Computed values

We ran GW (G0W0@PBE) on MgZn3O4 (space group Amm2) and found that its computed minimum direct band gap is 2.639 eV. In the lab, MgZn3O4 (alloy, P63mc) shows a band gap of 3.83 eV (film, optical absorption).

When Mg3FeTe4 (space group P-4m2) is calculated with DFT (LDA), the volume is 30.2 Å^3/atom.